* Al2 Bi2 Ca1 (space group P63/mmc), with the lattice vectors of CaIn2Bi2: DFT-HSE06 elastic constant C44 17.33 GPa, Poisson's ratio (Hill average) 0.167, longitudinal speed of sound in a polycrystal 3.197 km/s, transverse speed of sound in a polycrystal 2.022 km/s, elastic Debye temperature 203.5 K
* La2Sn2O7 (space group Fd-3m), -3% uniaxial strain along [001], other dimensions held: PBE0 theoretical smallest direct gap 5.314 eV; vs measured: unstrained La2Sn2O7 (pyrochlore, Fd-3m): band gap = 4.5 eV
* Re1 S8 Sn2 V1 (space group Imm2): HSE06+D3(BJ) volume 18.5 Å³/atom
* Y2Pt4MgGa (space group P-3m1): DFT-PBEsol theoretical band gap 0.00 eV
* Hg1 Na2 S2 Sn1 Te2 (space group Fmm2), +0.5% axial strain in the [001] direction: DFT-r2SCAN energy relative to the unstrained cell 0.052 meV/atom, uniaxial stress, positive in tension 0.102 GPa
* Cd1 Mn1 S1 Se1 (space group Pmm2), FM ordering: DFT-HSE06 theoretical band gap 1.63 eV
* Al2 Fe1 Ir2 Mn1 Zr2 (space group P-4m2): PET-OMat-S (machine-learned potential) (remark: without LO-TO splitting) highest zone-center phonon frequency 324 cm-1
* Se5 V2 (space group Pmmn): r²SCAN+D3(BJ) formation energy -0.40 eV/atom
* Pb2 Sr1 Te3 (space group P-3m1): DFT-PBEsol elastic constant C13 32.92 GPa, elastic constant C33 60.58 GPa, elastic constant C44 38.32 GPa, median energy of the optical transitions 2.825 eV, Poisson's ratio (Hill average) 0.262, longitudinal speed of sound in a polycrystal 3.201 km/s
* MgZn4S3Se2 (space group R3m): DFT-r2SCAN elastic constant C13 40.65 GPa, elastic constant C33 125.7 GPa, elastic constant C44 25.02 GPa, Poisson's ratio (Hill average) 0.312, longitudinal speed of sound in a polycrystal 5.079 km/s, transverse speed of sound in a polycrystal 2.656 km/s
* Hf1 S6 V1 Zr1 (space group Cm), NSP calculation: r²SCAN+D3(BJ) density of states within about 0.4 eV of the Fermi level 0.607 states/eV per atom, energy relative to the ferromagnetic start 334.9 meV per V atom
* Co4 Ir2 Ni1 Rh1 (space group P4/mmm): DFT-PBEsol volume 11.6 Å³/atom
* Hg1 Mg1 S2 (space group Cm), -2% isotropic strain within the (001) plane: DFT-HSE06 longest distance from Hg to its first shell of neighbours 2.558 Å, strain normal to the (001) plane 2.490 %
* C14H10Br4FeS9 (space group P-1), 2 GPa: rVV10 volume 14.2 Å³/atom; vs measured: C14H10Br4FeS9 (P-1) at ambient pressure: volume = 16.32 Å³/atom (296 K, diffraction)
* Al4 Cu2 Ta3 (space group C2/m): PET-OMAD-S (machine-learned potential) volume 15.0 Å³/atom
* Hf1 Pt1 Si1 (space group P-62m): DFT-PBEsol shear modulus (Hill average) 90.96 GPa, Young's modulus (Hill average) 237.8 GPa, elastic constant C11 318.6 GPa, elastic constant C12 154.7 GPa, elastic constant C13 148.4 GPa, elastic constant C33 310.0 GPa